First-principles data

Within PET-OMat-S (machine-learned potential), Cu2ZnTiS2Se2 [P1] is found to have a formation energy from the elements of -0.67 eV per atom.
Fe2Ni [Immm] (+1% biaxial strain in the (010) plane) was studied in MACE-MPA-0 (machine-learned potential), where its E_strain equals 0.710 meV per atom and its average in-plane stress (tensile positive) equals 0.891 GPa.
When AuAgZn2 (Fm-3m) is measured, the volume is 15.60 Å³/atom (diffraction). Within DFT-HSE06, AuAgZn2 [Fm-3m] is found to have a cell volume per atom of 15.8 Å^3/atom.
CuSnO2 [C2/m] (-3% biaxial strain in the (010) plane) was studied in MACE-MPA-0+D3(BJ) (machine-learned potential), where its cell volume per atom equals 16.6 Å^3/atom.
La2RhNiB2N2 [P-4m2] was studied in HSE12, where its theoretical E_g equals 0.00 eV.
delafossite PtCoO2 (+3% uniaxial strain along [0001]) was studied in DFT (LDA), where its cell volume per atom equals 9.9 Å^3/atom.
Within DFT-r2SCAN, Cu2ZnCl4 [I-42m] is found to have an electron band mass of 0.35 mₑ.
ZnIn2GeN4 [I-42m] was studied in vdW-DF2, where its isotropic shear modulus μ (Hill approximation) equals 63.23 GPa, its VRH-averaged elastic modulus E equals 160.2 GPa, its C11 equals 166.5 GPa, its C12 equals 84.99 GPa, its C13 equals 90.44 GPa and its C33 equals 167.5 GPa.
Ba4SiF4 [C2/m] was studied in DFT-r2SCAN (remark: doubtful: it includes the strain energy of another functional's geometry), where its formation energy from the elements equals -2.74 eV per atom.
As measured, MnTe (hexagonal, P63/mmc) has an optical gap of 1.35 eV (80 K, optical absorption). Within DFT (LDA), MnTe [R-3m] is found to have a theoretical E_g of 0.00 eV.
Experiment gives unstrained CoGe2 (phase not stated) a band gap of 0 eV (metallic, no gap). CoGe2 [C2/m] (+3% biaxial strain in the (001) plane) was studied in HISS, where its theoretical E_g equals 0.00 eV.
Cu3SbTe4 [P-43m] was studied in MACE-MPA-0 (machine-learned potential), where its formation energy from the elements equals -0.09 eV per atom.
Nb3Al [P4/mmm] (+1.5% shear strain between [110] and [001]) was studied in PET-OMat-S (machine-learned potential), where its E_strain equals 0.613 meV per atom and its shear stress equals 0.747 GPa.
Ni3Pt4Cu [P4/mmm] (+3% uniaxial strain along [001]) was studied in DFT (LDA), where its cell volume per atom equals 12.7 Å^3/atom.
Within MS-B86bl, La4SbSe2S [Fmmm] is found to have a density of states within about 0.4 eV of the Fermi energy of 0.542 states/eV per atom.
Ru2NiAl2 [I4mm] was studied in DFT (LDA) (remark: doubtful: it includes the strain energy of another functional's geometry), where its formation energy from the elements equals -0.41 eV per atom.
Ti4W5 [I4/mmm] was studied in EAM (force field), where its lowest zone-center optical phonon frequency (negative if imaginary) equals 77.77 cm⁻¹.
Within WC, SrMg2PbTe4 [P2/m] is found to have a cell volume per atom of 30.5 Å^3/atom.
Within HSE06+D3, Na2H16SO12 [P-1] is found to have a theoretical direct gap E_g,dir of 7.222 eV.
Within DFT-PBEsol, HfO2 [Pmn2_1] (+3.38% shear strain between [100] and [010]) is found to have an E_strain of 3.606 meV per atom and a shear stress of 3.077 GPa.
Within DFT-PBEsol, Ba4Co2AuZn [P-6m2] is found to have a net magnetic moment μ of 0.11 μ_B/atom.
MgZrNi4 [F-43m] was studied in DFT-HSE06, where its theoretical E_g equals 0.00 eV.
PbMgSn2SeS3 [Cm] was studied in DFT-PBEsol (remark: doubtful: the gap is so narrow that the bands may be inverted), where its hole eff. mass (directional harmonic avg.) equals 0.181 mₑ.
Au2AsPSe8 [P-4] was studied in TM (remark: doubtful: it relaxed to a cell whose proportions differ from the given one's by over 8%), where its hole eff. mass (directional harmonic avg.) equals 0.526 mₑ.